Within HSEsol, Hg₂ZnSTe₂(100) surface (I4̄m2, #119) (10.9 Å thin film) is found to have a conduction band minimum below the vacuum level of 4.31 eV.
Within r2SCAN+D3(BJ)-ATM, the Se_Bi defect in CsNaTlBi (R3m, #160) (1 out of 8) is found to have a total spin moment per cell of 1 Bohr magnetons and a maximum local spin moment of 0.115 Bohr magnetons.
Within MACE-MPA-0 (machine-learned potential), Pd₂Ni₂AgIn₅(112̄0) surface (P3m1, #156) (4.4 Å thin film) is found to have a surface energy per unit area of 0.76 J m-2.
The F_N defect (3-fold site) in hexagonal W₂N₃ (1 out of 24) was studied in r2SCAN+D3(BJ), where its unit cell dimension a equals 2.885 Å, its lattice parameter c equals 15.48 Å, its average of the 3 shortest interatomic distances from the doping site equals 2.183 Å and its volumetric strain based on volume per atom equals 0.413 %.
Within EV93, Sb substituting for Se (next to 1 Mg and 3 Zn) in Mg2Zn2Se3Te (Cm) (1 in 12) is found to have a total spin moment per cell of 0.992 Bohr magnetons and a maximum local spin moment of 0.239 Bohr magnetons.
In the lab, CsMnBr3 (P63/mmc) shows an ordered moment of 3.3 μB (for Mn, neutron diffraction). Within r²SCAN, CsMnBr₃ (P6₃/mmc, #194) (remark: not the ground state) is found to have a maximum local spin moment of 4.599 Bohr magnetons.
Within r²SCAN, Y₃Pd(100) surface (Pnma, #62) (10.4 Å thin film) (remark: doubtful: it includes the strain energy of another functional's geometry) is found to have a surface energy per unit area of 1.16 J m-2.
The neutral Si_Ir defect in SrIrSi (P4/nmm, #129) (24-atom cell, μi = μi(pure element)) was studied in PET-OMat-S (machine-learned potential), where its formation enthalpy equals 2.23 eV.